Calculated properties

trigonal C1 Si1 [#156], under biaxial strain of -0.75% in the (0001) plane
functional: DFT (PBEsol)
volume: 10.6 Å³/atom
expt.: unstrained C1 Si1 (24-layer polytype, R3m): volume 10.37 Å³/atom (diffraction)

wurtzite InN, under biaxial strain of -1.5% in the (0001) plane
functional: PET-MAD-S 1.6 (machine-learned potential)
volume: 15.3 Å³/atom
expt.: unstrained InN (P63mc): volume 15.39 Å³/atom (diffraction)

rhombohedral B6 Ta2 V1 [#166]
functional: PET-OMAD-S (machine-learned potential)
volume: 8.6 Å³/atom

D022 NbGa3, under biaxial strain of +0.75% in the (001) plane
functional: DFT (PBEsol)
volume: 15.6 Å³/atom
expt.: unstrained NbGa3 (I4/mmm): volume 15.69 Å³/atom (diffraction)

α′-Ag3In [Pm-3m]
functional: MACE-MPA-0 (machine-learned potential)
volume: 19.0 Å³/atom
expt.: volume 17.79 Å³/atom (diffraction)

trigonal Al2 N3 Sc1 [#156], [0001] axis strained uniaxially by +2%
functional: MACE-MPA-0 (machine-learned potential)
volume: 12.1 Å³/atom

B3 AlAs
functional: GFN1-xTB (tight binding)
volume: 21.7 Å³/atom
expt.: volume 22.67 Å³/atom (diffraction)

cubic C4 Nb1 Zr3 [#221]
functional: DFT (PBEsol)
volume: 12.3 Å³/atom

sphalerite ZnSe
functional: PW91
volume: 23.4 Å³/atom
expt.: volume 22.55 Å³/atom (diffraction)

CsCl-type SiRu [#221]
functional: r2SCAN meta-GGA
volume: 12.5 Å³/atom

B2NAs [P-4m2], +2% biaxial strain in the (001) plane
functional: r²SCAN+rVV10
volume: 9.8 Å³/atom

fluorite-type CoSi2 [Fm-3m]
functional: r2SCAN meta-GGA
volume: 12.5 Å³/atom
expt.: volume 12.87 Å³/atom (diffraction)

cubic Au1 Mo3 [#225]
functional: MACE-MPA-0 (machine-learned potential)
volume: 16.4 Å³/atom

zinc-blende CdS [F-43m], +2.4% uniaxial strain along [111]
functional: Stillinger-Weber (force field)
volume: 25.2 Å³/atom
expt.: unstrained CdS (F-43m): volume 24.81 Å³/atom (diffraction)

full-Heusler LiIrGa2
functional: PET-OMAD-S (machine-learned potential)
volume: 13.6 Å³/atom
expt.: volume 13.53 Å³/atom (diffraction)

AlB2-type NbB2 [P6/mmm], +1% uniaxial strain along [0001]
functional: MACE-MPA-0 (machine-learned potential)
volume: 9.6 Å³/atom

Na3LiI4 [Pm-3m]
functional: PET-OMAD-S (machine-learned potential)
volume: 31.3 Å³/atom

rock salt LiCl [#225]
functional: PBE+D3(BJ)
volume: 16.1 Å³/atom
expt.: volume 17.00 Å³/atom (diffraction)

AgCuAl2 [P2/m]
functional: EAM (force field)
remark: doubtful: it relaxed to a cell whose proportions differ from the given one's by over 8%
volume: 15.6 Å³/atom

cubic Sn1 Ta3 [#223]
functional: r2SCAN meta-GGA
volume: 18.6 Å³/atom
expt.: volume 18.36 Å³/atom (diffraction)

zinc-blende InP [F-43m], +1% biaxial strain in the (110) plane
functional: MACE-MPA-0 (machine-learned potential)
volume: 27.0 Å³/atom
expt.: unstrained InP (F-43m): volume 25.41 Å³/atom (diffraction)

rhombohedral As2 K4 Zn1 [#166]
functional: PET-OMAD-S (machine-learned potential)
volume: 35.5 Å³/atom
expt.: volume 36.67 Å³/atom (293 K, diffraction)

trigonal Al1 In1 N3 Sc1 [#156]
functional: PET-OMAD-S (machine-learned potential)
volume: 10.7 Å³/atom

cubic Mo [#229]
functional: DFT (PBEsol)
volume: 15.4 Å³/atom
expt.: volume 15.57 Å³/atom (diffraction)